First-principles data

Within HSE06+D3, SnSSe in #31 is found to have a calculated band gap of 1.6 eV. In experiments on SnSSe (alloy, P-3m1), the band gap is 1.59 eV (nanostructure, diffuse reflectance).
Within HSE06+D3(BJ), C16H4Cl4N4 in P-1 (at 1.5 GPa) is found to have a calculated band gap of 2.2 eV.
tricalcium tungstate (Ca3WO6) in #225 (under 3 GPa pressure) was studied in HSE03, where its calculated band gap equals 4.0 eV. When Ca3WO6 (P21/c) at ambient pressure is measured, the band gap is 3.6 eV (powder, diffuse reflectance).
Zn6MgS6Se in #160 (ε_biax = -1% in the (0001) plane) was studied in PBEsol, where its calculated band gap equals 1.6 eV.
AlRuC in #11 was studied in r²SCAN, where its calculated band gap equals 0.0 eV.
Within HSE06, Ti10SeS7 in #1 (same cell size and shape as Pt10SeS7) is found to have a calculated band gap of 0.0 eV.
SnSi3O6 in R3 (R3 order with 50% unlike pairs) was studied in mBJ, where its calculated band gap equals 2.0 eV.
Within r²SCAN, BaPd2Sb2 in I4/mmm is found to have a calculated band gap of 0.0 eV.
AgAuHf in #107 was studied in PBEsol+U, where its calculated band gap equals 0.0 eV.
titanium nickel stannide (TiNiSn) in #216 (same cell size and shape as ZrNiSn) was studied in r²SCAN, where its calculated band gap equals 0.5 eV.
Within r²SCAN, MgZnHg2SeTe3 in Aem2 is found to have a calculated band gap of 0.6 eV.
Within HSE06, CdMoHf2 in #123 (same cell size and shape as Hf2MoIn) is found to have a calculated band gap of 0.0 eV.
Within PBEsol, Co5Cr in #65 (remark: doubtful) is found to have a calculated band gap of 0.0 eV.
NaCrS2 in P-3m1 was studied in HSE06, where its calculated band gap equals 2.5 eV.
Within non-SCC DFTB+LJ (tight binding), C22H14N2 in #14 is found to have a calculated band gap of 2.6 eV.
PbSnPd6In4 in #12 (ε_biax = -0.5% in the (100) plane) was studied in HSE06, where its calculated band gap equals 0.0 eV.
CCl2OS in #14 was studied in rVV10, where its calculated band gap equals 2.7 eV.
Within HSE06, VWNb2O8 in #65 (remark: not the ground state) is found to have a calculated band gap of 0.0 eV.
Zr2Sc2O7 in #227 was studied in r²SCAN0, where its calculated band gap equals 4.4 eV.
Within LDA, Nb3S4Se2 in #156 is found to have a calculated band gap of 0.0 eV.
Within HSE06+D3(BJ), Mo3VS7Se in #8 (same cell size and shape as TaMo3S7Se) is found to have a calculated band gap of 0.0 eV.
Hf2OCl5 in #139 (ε_biax = +1% in the (001) plane) was studied in r²SCAN, where its calculated band gap equals 0.0 eV.
TeO2Cl2 in #43 was studied in r²SCAN0, where its calculated band gap equals 4.5 eV.
Sc3Ga2N5 in #12 was studied in GW (G0W0@PBE), where its calculated band gap equals 2.1 eV.
AlIn4P4As in #160 (ε_biax = +2% in the (11-20) plane) was studied in PBEsol (remark: doubtful: the gap is so narrow that the bands may be crossed or inverted), where its calculated band gap equals 0.1 eV.
Within HSE06+D3(BJ), C20H16Br4FeS8Se8 in #2 (+1% strain along [010], no Poisson relaxation) is found to have a calculated band gap of 0.0 eV.
BiSrBaSbO6 in #216 was studied in PBEsol, where its calculated band gap equals 1.6 eV.
Within optB88-vdW, Re2Y2CSi2 in #12 is found to have a calculated band gap of 0.0 eV.
Sn3Mg4 in #71 (under 1 GPa pressure) was studied in r²SCAN, where its calculated band gap equals 0.0 eV.
ScLaO2Se in #63 (+3.6% strain along [100], no Poisson relaxation) was studied in HSE06, where its calculated band gap equals 3.0 eV.
Al2MgP2 in #194 (same cell size and shape as MgIn2P2) was studied in PBEsol+D3(BJ), where its calculated band gap equals 0.0 eV.
Within LDA, ScSe3 in #63 (+2.4% strain along [010], no Poisson relaxation) is found to have a calculated band gap of 0.0 eV.